Simulation summary

[DFT (PBEsol)] (11-20) BaCoLa2 surface (P-3m1, trigonal), 8.1 Å film: work function Φ = 2.67 eV
[rev-vdW-DF2] Sr3Zn3Ga (P-1), (010) surface, 11.1 Å film: average DOS within approximately ±0.2 eV of the Fermi level = 0.720 states/eV per atom
[HSE06 hybrid DFT] Pt4CuSn (C2/m): calculated bandgap energy = 0.00 eV
[AM05] (100) HfSbTe surface (Immm, orthorhombic), 5.8 Å film (remark: doubtful: it includes the strain energy of another functional's geometry): γ_surf = 1.09 J m-2
[MS1] (101) AsCuFSr surface (P4/nmm, tetragonal), 11.0 Å film: average DOS within approximately ±0.2 eV of the Fermi level = 0.387 states/eV per atom
[DFT-LDA] (100) InPSr surface (Pnma, orthorhombic), 7.4 Å film: average DOS within approximately ±0.2 eV of the Fermi level = 0.400 states/eV per atom
[PET-OMat-S (machine-learned potential)] CoHfIrSc (F-43m, cubic): mean atomic volume = 16.6 Å³ per atom
[DFT (PBEsol)] InZnZr2 (I4/mmm, tetragonal): bulk modulus K = 107 GPa
[r2SCAN meta-GGA] AgInNi2 (P-3m1, trigonal): length of lattice vector a = 5.096 Å, cell parameter along the c axis = 8.729 Å, density ρ = 8.628 g/cm^3, average distance from each atom to its closest neighbor = 2.574 Å, separation of the closest pair of atoms = 2.548 Å
[HSE06 hybrid DFT] IrSn4 (P4/nbm): calculated bandgap energy = 0.00 eV [measured: IrSn4 (I41/acd): band gap 0 eV (a metal, no gap)]
[DFT (PBEsol)] BaCaSb (P4/nmm): lowest q = 0 optical phonon frequency ν_opt (minus sign if imaginary) = 44.59 cm^-1
[SG4] (11-20) ordered TaW0.5Mo0.5C2 surface (P3m1, trigonal), 4.4 Å film (remark: doubtful: it includes the strain energy of another functional's geometry): γ_surf = 3.50 J m-2
[SCAN+rVV10] (100) Al2PtSiSr surface (I4mm, tetragonal), 6.3 Å film: calculated bandgap energy = 0.00 eV
[HISS] NiAs-type titanium(II) selenide, niobium dopant on a titanium site (NbTi), 1 in 18 (remark: doubtful: the k-mesh, or the interpolation on it, may be too coarse): average DOS within approximately ±0.4 eV of the Fermi level = 0.401 states/eV per atom
[DFT (PBEsol)] MgNi4O8 (R-3m, rhombohedral): calculated energy gap between occupied and unoccupied states = 0.000 eV
[HSE06 hybrid DFT] Fe4Ni5, film with its surfaces parallel to the (100) planes, about 11 Å thick ({110} on the underlying cubic axes): magnetization M = 1.84 Bohr magnetons per atom
[vdW-DF3-opt1] (110) CuNi2Ti surface (P4/mmm, tetragonal), 10.7 Å film: average DOS within approximately ±0.2 eV of the Fermi level = 0.470 states/eV per atom
[HLE17] (100) ordered Ga0.6Al0.4As0.4Sb0.6 surface (I-4m2, tetragonal), 8.4 Å film (remark: doubtful: the cells may differ in a second way, such as a distortion that only some of them made, so their differences needn't come from the stated change): valence band maximum below the vacuum level = 5.90 eV
[r2SCAN meta-GGA] PdNiAuIn (Pmmm): length of lattice vector a = 3.782 Å, b lattice parameter = 4.013 Å, cell parameter along the c axis = 4.101 Å
[HISS+SOC] TiNbSi (P-62m), (10-10) surface, 17.6 Å film (remark: doubtful: it includes the strain energy of another functional's geometry): γ_surf = 2.76 J m-2
[vdW-DF-cx] Zn3SSe2 (Cc): effective mass of electrons = 0.12 mₑ
[r2SCAN meta-GGA] Y3Au2Ag3 (P-62m): average DOS within approximately ±0.2 eV of the Fermi level = 0.549 states/eV per atom
[r2SCAN+D3(BJ)-ATM] ScRuGa3 (Pm-3m), Zn substituting for Ga (14-fold site), 1 in 18 (remark: doubtful): ΔE_sub = 0.24 eV
[r2SCAN meta-GGA] PtScY (P-62m, hexagonal): length of lattice vector a = 7.101 Å, cell parameter along the c axis = 4.652 Å, density ρ = 8.067 g/cm^3, average distance from each atom to its closest neighbor = 2.785 Å, separation of the closest pair of atoms = 2.680 Å